First-principles data

rhombohedral Gd₂O₅Sr₂ (R3m) by DFT-r2SCAN -> formation energy -3.25 eV/atom
triclinic As₅Ca₃InW (P1̄) by DFT-r2SCAN -> formation energy -0.70 eV/atom
anatase hafnium(IV) oxide (I4₁/amd) by DFT-r2SCAN -> formation energy -3.77 eV/atom; vs experimental value: HfO2 (monoclinic, P21/c): formation enthalpy -1144.7 kJ/mol (298 K)
monoclinic CoCrP₃PdSr (C2/m) by DFT-r2SCAN -> formation energy -0.67 eV/atom
monoclinic IrO₄Si (P2₁) by DFT-r2SCAN -> formation energy -1.88 eV/atom
TaFeC (P4/mmm) by DFT-r2SCAN -> formation energy -0.21 eV/atom
Heusler Pd₂SnTi (Fm3̄m) by DFT-PBEsol -> formation energy -0.64 eV/atom
cubic Cu₁₉Pt₁₃ (Fm3̄m) by DFT-r2SCAN -> formation energy -0.14 eV/atom
Th3Ir2Ga2 (Immm) by r²SCANh -> formation energy -0.93 eV/atom
tetragonal tungsten monophosphide (WP) (I4₁md) by DFT-r2SCAN -> formation energy -0.38 eV/atom
ZrNbMoS5 (P3m1) by r²SCAN+rVV10 -> formation energy -1.21 eV/atom
monoclinic Ag₅AlS₄ (P2₁) by r²SCAN+rVV10 -> formation energy -0.38 eV/atom
triclinic B₂Co₂O₃Se₃ (P1) by r²SCAN+rVV10 -> formation energy -1.40 eV/atom
monoclinic GeMoO₄ (P2₁/c) by DFT-r2SCAN -> formation energy -1.94 eV/atom
cubic nickel orthogermanate (Ni₂GeO₄) (Fd3̄m) by DFT-r2SCAN -> formation energy -1.50 eV/atom
rhombohedral O₂SrTi (R3̄) by r²SCAN+U -> formation energy -2.69 eV/atom
monoclinic GaHf₃N₅ (C2/m) by DFT-r2SCAN -> formation energy -1.54 eV/atom
CuAl2-type iron digermanide by OFR2 -> formation energy -0.02 eV/atom
trigonal Ge₆Ni (P3̄m1), no spin by DFT-r2SCAN -> formation energy -0.04 eV/atom
orthorhombic NOPZr₂ (Pmmn) by r²SCAN+rVV10 -> formation energy -2.28 eV/atom
triclinic Al₂GeSe₆Zn (P1) by r²SCAN+rVV10 -> formation energy -0.76 eV/atom
monoclinic Se₅Sn₂Sr (C2/c) by DFT-r2SCAN -> formation energy -0.87 eV/atom
tetragonal lutetium oxide chloride (LuOCl) (P4/nmm) by rev-vdW-DF2 -> formation energy -3.18 eV/atom; vs experimental value: LuOCl (R-3m): formation enthalpy -987.3 kJ/mol (solution calorimetry in 1.000 N HCl)
orthorhombic AsCCr₃ (Cmcm) by DFT-r2SCAN -> formation energy -0.11 eV/atom